DFT results

We ran DFT (PBEsol) on a neutral Ga vacancy (site 1 of 6) in Ga6P2AsSb3 (Pm) (24-atom cell, from the pure elements) (remark: doubtful) and found that its formation enthalpy is 1.62 eV.
We ran DFT (PBE) on the (100) surface of PtPdSi (I-4m2) (4.1 Å film) and found that its average distance from each atom to its closest neighbor is 2.420 Å, its separation of the film's two opposite outermost atomic planes is 2.178 Å and its closest atom–atom distance is 2.399 Å.
We ran BLYP on the orthorhombic Ti2SiGe(100) surface (Pmn21, no. 31) (d_slab = 9.2 Å) and found that its N(E) within ~0.2 eV of E_F is 0.583 states/eV per atom.
When the (010) surface of beta-Ga2Se3 (Cc) (6.0 Å film) is calculated with DFT (LDA), the calculated smallest direct gap is 1.488 eV. Measurements on bulk Ga2Se3 (β, Cc) find a band gap of 1.98 eV (300 K, electrical).
When the trigonal Hg2SeTe(11-20) surface (P3m1, no. 156) (d_slab = 4.6 Å) is calculated with PET-OMat-S (machine-learned potential), the surface energy per unit area is 0.05 J/m2.
When a neutral interstitial oxygen atom in trigonal Ga3AsSb2 (P3m1, no. 156) (+3% biaxial strain in the (0001) plane (cubic {111}), 24-atom supercell) is calculated with DFT (PBE) (remark: doubtful), the N(E) within ~0.4 eV of E_F is 0.037 states/eV per atom.
When Fe3CoB4 (Pmn21) is calculated with DFT (PBEsol), the N(E) within ~0.4 eV of E_F is 0.751 states/eV per atom, the electron spin polarization in an energy window around E_F is -59.36 % and the largest on-site spin moment is 1.245 μ_B.
We ran DFT (PBEsol) on the tetragonal Ru2LaP2(101) surface (I4/mmm, no. 139) (d_slab = 7.5 Å) and found that its workfunction is 4.71 eV.
When a neutral hafnium-on-zirconium antisite defect in rhombohedral HfZrCN (R3m, no. 160) (28 atoms per supercell) is calculated with DFT (PBE), the average outward displacement of the defect's nearest neighbors is -0.022 Å and the greatest distance moved by any host atom is 0.028 Å.
When the orthorhombic GeSiO4(110) surface (C2221, no. 20) (d_slab = 5.1 Å) is calculated with DFT (PBE), the average distance from each atom to its closest neighbor is 1.668 Å, the separation of the film's two opposite outermost atomic planes is 2.387 Å and the closest atom–atom distance is 1.634 Å.
When the (100) surface of SrCu2Sb2 (P4/nmm) (4.5 Å film) is calculated with PET-OMAD-S (machine-learned potential), the surface energy per unit area is 0.60 J/m2.
We ran PET-MAD-S 1.6+D3(BJ) (machine-learned potential) on beta-silicon nitride (P63/m, no. 176) and found that its formation energy from the elements is -1.36 eV atom⁻¹. As measured, Si3N4 (P63/m) has a formation enthalpy of -828 kJ/mol (powder, 298.15 K, fluorine combustion calorimetry).
When monoclinic MoW3S5Te2Se (Pm, no. 6) is calculated with DFT (PBE), the hole effective mass (harmonic mean over directions) is 0.969 m0.
We ran DFT (PBE) on the monoclinic In2Cd(001) surface (C2/m, no. 12) (d_slab = 15.2 Å) (remark: doubtful: it includes the strain energy of another functional's geometry) and found that its surface energy per unit area is 0.24 J/m2.
When the (110) surface of Ti2GaAl (P4/mmm) (4.0 Å film) is calculated with DFT (PBE), the N(E) within ~0.2 eV of E_F is 2.159 states/eV per atom.
When orthorhombic W2MoO9 (Cmmm, no. 65) is calculated with hybrid DFT (HSE06) (remark: doubtful: it includes the strain energy of another functional's geometry), the mixing enthalpy with respect to P6/mmm WO3 and P6/mmm MoO3 is 0.860 meV/atom.
We ran DFT (PBE) on a (010) film of PbGeO4 (about 10 Å thick ({110} on the underlying tetragonal axes), with S for the outermost O) and found that its average distance from each atom to its closest neighbor is 2.029 Å, its height difference Δz between the highest and lowest atoms is 10.68 Å and its d_NN between a substituted site and the rest of the film is 2.338 Å.
We ran DFT (r2SCAN) on a (100)-oriented surface of tetragonal lutetium nickel borocarbide (LuNi2B2C) (I4/mmm, no. 139) (d_slab = 5.2 Å) and found that its workfunction is 4.25 eV.
We ran PBE+D3(BJ) on a freestanding sheet of 3R-MoSSe (2 layers thick) (remark: doubtful) and found that its ionization energy is 4.40 eV.
We ran rev-vdW-DF2 on monoclinic Ca12N4As3P (Pm, no. 6) and found that its hole effective mass (harmonic mean over directions) is 0.302 m0.
We ran DFT (PBEsol) on titanium on the niobium site in hexagonal Nb2Ba4O9 (P63/m, no. 176) (substituted fraction x = 1/4) and found that its net spin magnetisation per cell is 1 μ_B and its largest on-site spin moment is 0.160 μ_B.
We ran SCAN on the rhombohedral Al2AsSb(11-20) surface (R3m, no. 160) (d_slab = 4.2 Å) and found that its ionization energy is 5.60 eV.
When the orthorhombic CrTa2Si6(001) surface (C222, no. 21) (d_slab = 6.5 Å) is calculated with r2SCAN+rVV10 (remark: doubtful), the N(E) within ~0.2 eV of E_F is 0.838 states/eV per atom.
We ran DFT (PBEsol) on the trigonal GaScN2(11-20) surface (P3m1, no. 156) (d_slab = 10.1 Å) and found that its calculated VBM–CBM gap is 1.95 eV.